## La4O3 (I4/mmm)
HSE06 results
density of states within about 0.2 eV of the Fermi level: 0.495 states/eV per atom

## C7H8Se (P2_1, no. 4)
PBEsol+D3(BJ) results
hole mass (harmonic mean over directions): 2.966 m_e

## Cu2 S4 Si1 Zn1 (Pc, no. 7)
MACE-MPA-0 (machine-learned potential) results
volume: 18 Å³/atom
experiment: Cu2 S4 Si1 Zn1 (Pmn21): volume 18.26 Å³/atom (296 K, diffraction)

## Ge2 Mn1 Te4 (R-3m, no. 166), +1.5% biaxial strain in the (0001) plane
PBEsol+DMFT results
largest lasting moment of a d shell in the paramagnet: 3.661 μB
largest instantaneous moment of a d shell: 3.803 μB